Computed values

Q: What does HSE06@PBE give for monoclinic ordered In0.5Ga1.5O3 (Cm) ((001) in-plane biaxial strain of +0.5%)?
A: The calculated smallest direct gap is 3.229 eV.
Experimentally, In0.5Ga1.5O3 (alloy, monoclinic beta-Ga2O3 type (dominant), C2/m) has a band gap of 4.55 eV (film).

Q: What does PBEsol give for tetragonal ordered Ga0.5In0.5N (P-4m2)?
A: The crystallographic density Dx is 6.627 g cm⁻³, the avg. NN distance rNN is 2.014 Å, the cell length a is 3.337 Å, the unit-cell parameter c is 4.785 Å and the mean bond length between the In site and its 4 nearest neighbours is 2.140 Å.

Q: What does PBEsol give for rhombohedral Li3VTe3S (R3m)?
A: The bulk elastic modulus is 10 GPa.

Q: What does AM05 give for Co (Im-3m)?
A: The net magnetization is 1.73 μB/atom.
Experimentally, it has a saturation moment per atom of 1.41 μB (bcc).

Task: estimate the PBE result for tetragonal Ag2CuAl (I-4m2).
Answer: DOS near EF (about ±0.2 eV) 0.312 states/eV per atom and avg. Fermi velocity vF 10.06 10⁵ m/s

Task: estimate the HSE06 result for a two-dimensional crystal of VSSe.
Answer: IP 6.44 eV

Q: What does r2SCAN give for tetragonal BaSnZr2O6 (P4/mmm)?
A: The calculated energy gap is 3.50 eV.

Task: estimate the HSE06@PBE result for trigonal GeSi5C6 (P3m1).
Answer: calculated smallest direct gap 4.112 eV

Task: estimate the LDA result for a two-dimensional crystal of ZrPtSe3Te (biaxially strained in plane by +2%) (remark: doubtful).
Answer: DOS near EF (about ±0.2 eV) 0.229 states/eV per atom

Task: estimate the PBEsol result for SrCaRu2O6 (Amm2).
Answer: enthalpy of formation -1.90 eV atom⁻¹

Task: estimate the PET-OMat-S (machine-learned potential) result for LiI (Fm-3m).
Answer: cell volume per atom 27.2 Å³/atom
Experiment gives it a volume of 27.00 Å³/atom (diffraction).

Task: estimate the PET-OMAD-S (machine-learned potential) result for orthorhombic ZrMoP2 (Imm2) (+0.5% [001] uniaxial strain).
Answer: cell volume per atom 16.0 Å³/atom